Simulation summary

PET-OMat-S+D3(BJ) (machine-learned potential) predicts that tetragonal TiRb2Cl4Br2 in #139 has a V/N of 28.9 Å³/atom.
In the lab, unstrained BaCO3 (Pnma) shows a volume of 15.19 Å³/atom (diffraction). WC gives rhombohedral barium carbonate in #160 (+1% biaxial strain in the (0001) plane) a V/N of 14.7 Å³/atom.
r²SCAN+D3(BJ) predicts that HfSn2S5Se in Cm (-1.5% uniaxial strain along [001]) has a V/N of 23.4 Å³/atom.
DFT-PBEsol gives In2Ga4PAs5 in Pmm2 a V/N of 23.9 Å³/atom.
HISS+SOC gives tetragonal Zr-Fe-Ni-Co compound Zr8FeNiCo2 in #89 a V/N of 18.5 Å³/atom.
rVV10 gives cubic Hf-Ir-Zn compound HfIr2Zn in #225 a V/N of 16.2 Å³/atom.
DFT (r2SCAN) predicts that Ta5NbS6 in P-31m has a V/N of 15.3 Å³/atom.
When TiCu2Al (Fm-3m) is measured, the volume is 13.66 Å³/atom (diffraction). SG4 predicts that TiCu2Al in P4/mmm has a V/N of 13.6 Å³/atom.
r²SCAN-L gives tetragonal Zr-Co-Al compound ZrCoAl5 in #123 a V/N of 15.8 Å³/atom.
DFT-PBEsol predicts that tetragonal magnesium germanium diphosphide in #122 (+1.6% uniaxial strain along [001]) has a V/N of 22.0 Å³/atom.
DFT (r2SCAN) gives orthorhombic Zn3MgSe3Te in #38 (-1.5% biaxial strain in the (001) plane) a V/N of 24.8 Å³/atom.
PET-OMAD-S (machine-learned potential) predicts that orthorhombic Ga2InPAs2 in #44 has a V/N of 23.6 Å³/atom.
r²SCAN+rVV10 predicts that NbNi2Al3 in P4/mmm has a V/N of 13.3 Å³/atom.
r²SCAN+D3(BJ) predicts that rhombohedral Ge4SF6 in #146 (at 3 GPa) has a V/N of 15.6 Å³/atom.
DFT (r2SCAN) gives trigonal indium gallium aluminum nitride (In2GaAlN4) in #156 a V/N of 13.2 Å³/atom.
SCAN+rVV10 predicts that tetragonal Y3LaO4F4 in #107 has a V/N of 13.9 Å³/atom.
LAK gives 2H-AlAuO2 a V/N of 11.5 Å³/atom.
rVV10 predicts that triclinic Zr2SSe3 in #1 (remark: doubtful: it relaxed to a cell whose proportions differ from the given one's by over 8%) has a V/N of 25.4 Å³/atom.
hybrid DFT (HSE06) predicts that anti-ThCr2Si2-type Er2BiO2 in I4/mmm has a V/N of 19.8 Å³/atom.
DFT (r2SCAN) gives hexagonal Sr3Na3AsSb2 in #189 (at 3 GPa) a V/N of 28.2 Å³/atom.
DFT-PBEsol gives BaPtZnIn in R3m a V/N of 25.8 Å³/atom.
DFT (r2SCAN) predicts that Rh2CdIn3 in Fmmm has a V/N of 21.0 Å³/atom.
DFT-PBEsol gives cubic Li-Mg-In compound Li2MgIn in #225 a V/N of 18.2 Å³/atom.
HSE12s+SOC predicts that hexagonal Y-Ni-Cu compound YNi3Cu2 in #191 (+0.75% biaxial strain in the (0001) plane) has a V/N of 14.0 Å³/atom.
LAK gives tetragonal bismuth oxytelluride in #139 a V/N of 21.4 Å³/atom.
SevenNet-l3i5 (machine-learned potential) predicts that tetragonal potassium bismuth fluoride (KBiF4) in #141 has a V/N of 16.7 Å³/atom.
DFT (r2SCAN) predicts that monoclinic palladium aluminum telluride (PdAlTe4) in #12 has a V/N of 26.5 Å³/atom.
r²SCAN+D3(BJ) gives hexagonal La-Au-Sn compound LaAuSn in #186 (+1% biaxial strain in the (0001) plane) a V/N of 26.0 Å³/atom.
GFN1-xTB (tight binding) gives tetragonal Ga3BP4 in #115 a V/N of 19.8 Å³/atom.
DFT (r2SCAN) gives rhombohedral titanium indium nitride (Ti2In2N) in #166 a V/N of 16.4 Å³/atom.
DFT (r2SCAN) gives trigonal magnesium mercury zinc sulfide (Mg2HgZnS4) in #156 a V/N of 22.7 Å³/atom.
DFT-PBEsol predicts that monoclinic Au4SnSiBi4 in #6 (-0.75% biaxial strain in the (001) plane) has a V/N of 25.0 Å³/atom.